Calculated properties

r²SCAN+rVV10 gives rock-salt RbCl (space group Fm-3m) a calculated smallest direct gap of 5.53 eV. Experimentally, it has a band gap of 8.3 eV.
LAK gives gadolinium aluminate perovskite a calculated smallest direct gap of 5.41 eV. Experimentally, it has an optical gap of 7.08 eV (host exciton energy).
HSEsol gives BFe$_2$O$_{12}$P$_3$ (space group P6$_3$/m) a calculated smallest direct gap of 4.19 eV.
revPBE+D3 gives zincospiroffite (O$_8$Te$_3$Zn$_2$) a calculated smallest direct gap of 3.30 eV.
r²SCAN+D4 predicts that antifluorite sodium oxide has a calculated smallest direct gap of 2.64 eV.
MS2 gives Cs$_2$Se$_8$Sn$_3$Zn (space group P2$_1$2$_1$2$_1$) a calculated smallest direct gap of 1.55 eV. Experimentally, it has a band gap of 2.12 eV (orthorhombic).
TASK predicts that mercury indium sulfide (space group Fd$\bar{3}$m) (r²SCAN-relaxed geometry) has a calculated smallest direct gap of 1.77 eV. As measured, it has a smallest direct gap of 1.75 eV (optical reflection).
DD-r²SCANH with spin-orbit coupling gives K3NaSn3Se8 (space group P4/nbm) (on the r2SCAN+rVV10 structure) a calculated smallest direct gap of 2.85 eV.
B3LYP gives Nb3Br8 (space group R-3m) (remark: it relaxed far from the starting structure) a calculated smallest direct gap of 1.64 eV. When it is measured, the optical gap is 0.37 eV (layer-dimerized low-temperature phase, single crystal, FTIR transmission spectroscopy).
r²SCANh predicts that sodium trihydrogen selenite (space group P2$_1$/c) has a calculated smallest direct gap of 5.81 eV. In experiments on it, the optical gap is 4.95 eV (α, single crystal, 293 K, optical absorption edge).
r²SCAN+D3 gives spodumene (AlLiO$_6$Si$_2$) a calculated smallest direct gap of 6.64 eV.
G0W0 from r²SCAN gives AlSb (space group F-43m) (on the r2SCAN+rVV10 structure) a calculated smallest direct gap of 2.52 eV. In experiments on it, the smallest direct gap is 2.22 eV (single crystal, 300 K, p-type, electroreflectance).
r²SCAN+D3 predicts that Ba$_2$O$_{11}$Te$_2$V$_2$ (space group P2$_1$/m) has a calculated smallest direct gap of 3.54 eV.
PBE0 predicts that H3PO4 (space group P21/c) has a calculated smallest direct gap of 8.62 eV.
PBE0 predicts that trigonal Te (space group P3121) (on the r2SCAN+rVV10 structure) has a calculated smallest direct gap of 1.20 eV. As measured, it has a band gap of 0.34 eV (at 10 K, by optical absorption, on a single crystal).
G0W0 from HSE06 predicts that AsSe$_2$Tl (space group P2$_1$/c) (r2SCAN+rVV10 optimized structure) has a calculated smallest direct gap of 1.83 eV.
PBEsol predicts that Tl3AsS4 (space group Pnma) has a calculated smallest direct gap of 1.30 eV. Experiment gives Tl3AsS4 (Pnma) a band gap of 1.8 eV.
CAM-B3LYP gives FeSi-type osmium monosilicide (r²SCAN-relaxed geometry) a calculated smallest direct gap of 3.76 eV. As measured, it has a band gap of 0.34 eV (cubic FeSi type, 300 K).
HISS predicts that claudetite I (arsenic trioxide) (r2SCAN+rVV10 optimized structure) has a calculated smallest direct gap of 5.82 eV. Measurements on it find a band gap of 4.0 eV (monoclinic).
r²SCANh gives beta-strontium cyanamide a calculated smallest direct gap of 5.18 eV.
HSE06+D3 predicts that CdCsDySe$_3$ (space group Cmcm) (remark: 4f levels left out) has a calculated smallest direct gap of 3.16 eV. As measured, CdCsDySe3 (Cmcm) has a band gap of 2.51 eV (single crystal, (001) face).
G0W0 from PBE predicts that orthorhombic BaBr2 (space group Pnma) (on the r2SCAN+rVV10 structure) has a calculated smallest direct gap of 6.54 eV.
vdW-DF-cx gives antifluorite potassium sulfide a calculated smallest direct gap of 2.63 eV.
G0W0 from r²SCAN, plus r²SCAN's shift by spin-orbit coupling predicts that CuRb$_2$S$_4$V (space group Fddd) (r2SCAN+rVV10 optimized structure) has a calculated smallest direct gap of 2.75 eV.